DFT (r2SCAN) predicts that LiRh3O6 (Pnnm) has a volume of 9.8 Å³ per atom. DFT (PBEsol) predicts that NbSr2TlO6 (P2_1/c, monoclinic) has a volume of 13.8 Å³ per atom. r2SCAN+rVV10 gives KPb14RuO16 (P4mm) a volume of 19.8 Å³ per atom. DFT (r2SCAN) predicts that Ga2NiCo (Fm-3m, cubic) (no spin) has a volume of 11.7 Å³ per atom. DFT (r2SCAN) predicts that V4TaC5 (I4/m, tetragonal) has a volume of 9.4 Å³ per atom. DFT (r2SCAN) gives CrB-type AlHf (Cmcm, orthorhombic) a volume of 18.7 Å³ per atom. DFT (r2SCAN) predicts that AlPt4Mn3 (I4/mmm, tetragonal) has a volume of 14.7 Å³ per atom. DFT (r2SCAN) gives VCrO4 (Cmmm, orthorhombic) a volume of 9.6 Å³ per atom. When VCrO4 (Cmcm) is measured, the volume is 11.38 Å³/atom (diffraction). r2SCAN+rVV10 gives W5Na4S20 (P1, triclinic) a volume of 22.8 Å³ per atom. hybrid DFT (HSE06) gives Ti4YSrBaKO12 (P2/c, monoclinic) a volume of 16.0 Å³ per atom. DFT (r2SCAN) gives B7AsO12 (P2_1/c, monoclinic) a volume of 13.2 Å³ per atom. DFT (r2SCAN) gives skutterudite Co2Ge3S3 (R-3) a volume of 16.0 Å³ per atom. rev-vdW-DF2 predicts that SbAsTe3 (R3m) has a volume of 30.4 Å³ per atom. DFT (r2SCAN) predicts that Ta7Ag8PoF48 (Cmmm, orthorhombic) has a volume of 14.7 Å³ per atom. DFT (r2SCAN) predicts that MoWB2 (Pmc2_1, orthorhombic) has a volume of 10.3 Å³ per atom. DFT (r2SCAN) gives Y2Ba3Ge3O12 (Ia-3d, cubic) a volume of 15.3 Å³ per atom. DFT (LDA) predicts that Sc2Hf5TiN8 (P4/mmm) has a volume of 10.8 Å³ per atom. r2SCAN+D4 predicts that HoTe3 (P2_1, monoclinic) has a volume of 34.4 Å³ per atom. Measurements on HoTe3 (Cmcm) find a volume of 29.07 Å³/atom (300 K, diffraction). hybrid DFT (HSE06) gives DyYF6 (P321) a volume of 11.5 Å³ per atom. DFT (r2SCAN) predicts that SnAl2BeN4 (Cm, monoclinic) has a volume of 10.7 Å³ per atom. r2SCAN+rVV10 predicts that TlSbSi2Se6 (C2/c, monoclinic) has a volume of 30.9 Å³ per atom. DFT (PBEsol) gives SnAlWTi5O (Pmn2_1, orthorhombic) a volume of 15.1 Å³ per atom. hybrid DFT (HSE06) gives ZnWO4 (F-43m) a volume of 25.9 Å³ per atom. In experiments on ZnWO4 (P2/c), the volume is 11.03 Å³/atom (diffraction). DFT (r2SCAN) gives Na2La14Ge7Te8 (C2/m) a volume of 34.0 Å³ per atom.